Calculated properties

According to DFT (r2SCAN), ScSbF6 (C2/m) (remark: without LO-TO splitting) has a highest zone-center phonon frequency of 580 cm⁻¹.

At the PET-OMat-S (machine-learned potential) level, Ga7P4Sb3 (R3m) (remark: without LO-TO splitting) shows a highest zone-center phonon frequency of 344 cm⁻¹.

At the PET-OMAD-S (machine-learned potential) level, BaTa2O6 (barium metatantalate) (P-31m) (remark: without LO-TO splitting) shows a highest zone-center phonon frequency of 742 cm⁻¹.

According to SOGGA, ZrTl2F6 (P-3m1) (5 GPa) (remark: without LO-TO splitting) has a highest zone-center phonon frequency of 586 cm⁻¹.

According to DFT (r2SCAN), LaAuO2 (R-3m) (+0.5% biaxial strain in the (0001) plane) (remark: without LO-TO splitting) has a highest zone-center phonon frequency of 637 cm⁻¹.

At the hybrid DFT (HSE06) level, Y2NS (R3m) (remark: without LO-TO splitting) shows a highest zone-center phonon frequency of 409 cm⁻¹.

At the hybrid DFT (HSE06) level, In2CuAgNi2 (P3m1) (remark: without LO-TO splitting) shows a highest zone-center phonon frequency of 205 cm⁻¹.

At the DFT (r2SCAN) level, Fe2LiIO6 (R3) (remark: without LO-TO splitting) shows a highest zone-center phonon frequency of 663 cm⁻¹.

At the DFT (r2SCAN) level, TiSn2O6 (P-31m) (remark: without LO-TO splitting) shows a highest zone-center phonon frequency of 718 cm⁻¹.

At the SevenNet-l3i5+D3(BJ) (machine-learned potential) level, BiTeF (P3m1) (remark: without LO-TO splitting) shows a highest zone-center phonon frequency of 196 cm⁻¹.

According to EAM (force field), hcp Ru (P63/mmc) (+1.5% uniaxial strain along [11-20]) (remark: without LO-TO splitting) has a highest zone-center phonon frequency of 335 cm⁻¹.

According to HSE06+D3(BJ), LaIBr2 (Cmc2_1) (+2% uniaxial strain parallel to [100]) (remark: without LO-TO splitting) has a highest zone-center phonon frequency of 163 cm⁻¹.

As measured, unstrained SiC (3-layer polytype, F-43m) has a highest zone-centre phonon of 795 cm⁻¹ (Raman). At the DFT (PBEsol) level, 2H-silicon carbide (P6_3mc) (biaxial ε∥ = -0.75%, (11-20) plane) (remark: without LO-TO splitting) shows a highest zone-center phonon frequency of 842 cm⁻¹.

At the rVV10 level, CdSbO2F (P2_1/m) (biaxial ε∥ = +0.5%, (100) plane) (remark: without LO-TO splitting) shows a highest zone-center phonon frequency of 613 cm⁻¹.

Experiment gives unstrained ZnO (P63mc) a highest zone-centre phonon of 551.7 cm⁻¹ (single crystal, 10 K, inelastic neutron scattering). At the MACE-MPA-0 (machine-learned potential) level, wurtzite zinc oxide (biaxial ε∥ = +1.2%, (10-10) plane) (remark: without LO-TO splitting) shows a highest zone-center phonon frequency of 496 cm⁻¹.

According to DFT (PBEsol), CsLaS2O8 (P-3m1) (remark: without LO-TO splitting) has a highest zone-center phonon frequency of 1254 cm⁻¹.

According to SG4, CrCo2 (P63/mmc) (remark: without LO-TO splitting) has a highest zone-center phonon frequency of 344 cm⁻¹.

At the hybrid DFT (HSE06) level, Zn2SrBa2 (P-3m1) (remark: without LO-TO splitting) shows a highest zone-center phonon frequency of 113 cm⁻¹.

According to vdW-DF, Al2Mg2Te4Se (P-3m1) (remark: without LO-TO splitting) has a highest zone-center phonon frequency of 387 cm⁻¹.

At the MEAM (force field) level, MoPt3 (Pmmn) (-0.8% biaxial strain in the (100) plane) (remark: without LO-TO splitting) shows a highest zone-center phonon frequency of 236 cm⁻¹.

At the DFT (PBEsol) level, HgCdMg2Se4 (Pm) (biaxial ε∥ = +1.5%, (100) plane) (remark: without LO-TO splitting) shows a highest zone-center phonon frequency of 286 cm⁻¹.

At the DFT (r2SCAN) level, Sn2Ir2Mg (P-3m1) (biaxial ε∥ = -1.5%, (11-20) plane) (remark: without LO-TO splitting) shows a highest zone-center phonon frequency of 316 cm⁻¹.

At the DFT (LDA) level, δ′-dititanium nitride (remark: without LO-TO splitting) shows a highest zone-center phonon frequency of 672 cm⁻¹.

According to hybrid DFT (HSE06), hexagonal WC (P-6m2) (+3% biaxial strain in the (11-20) plane, other dimensions held) (remark: without LO-TO splitting) has a highest zone-center phonon frequency of 599 cm⁻¹.

At the DFT (r2SCAN) level, MgCdMn4Te6 (P3m1) (remark: not the ground state; without LO-TO splitting) shows a highest zone-center phonon frequency of 270 cm⁻¹.

At the DFT (PBEsol) level, Rb2Na2SeTe (P4mm) (remark: without LO-TO splitting) shows a highest zone-center phonon frequency of 193 cm⁻¹.

According to DFT (r2SCAN), YAlOSe2 (P4/nmm) (remark: without LO-TO splitting) has a highest zone-center phonon frequency of 537 cm⁻¹.

At the DFT (r2SCAN) level, SnC (tin carbide) (P3m1) (under biaxial strain of +2.4% in the (0001) plane, other dimensions fixed) (remark: without LO-TO splitting) shows a highest zone-center phonon frequency of 636 cm⁻¹.

At the DFT (r2SCAN) level, Al3Ga2As5 (R3m) (4 GPa) (remark: without LO-TO splitting) shows a highest zone-center phonon frequency of 406 cm⁻¹.

At the rVV10 level, GeBi2SeTe3 (R3m) (remark: without LO-TO splitting) shows a highest zone-center phonon frequency of 166 cm⁻¹.

According to PET-MAD-S 1.6+D3(BJ) (machine-learned potential), GaSnCsF6 (P1) ([001] axis strained by -3.6%, remaining dimensions unchanged) (remark: doubtful: this method may have relaxed the cell to another structure than the given one; without LO-TO splitting) has a highest zone-center phonon frequency of 571 cm⁻¹.

At the DFT (PBEsol) level, Al4NPAs2 (Pm) (constrained to the Ga4NPAs2 lattice) (remark: without LO-TO splitting) shows a highest zone-center phonon frequency of 606 cm⁻¹.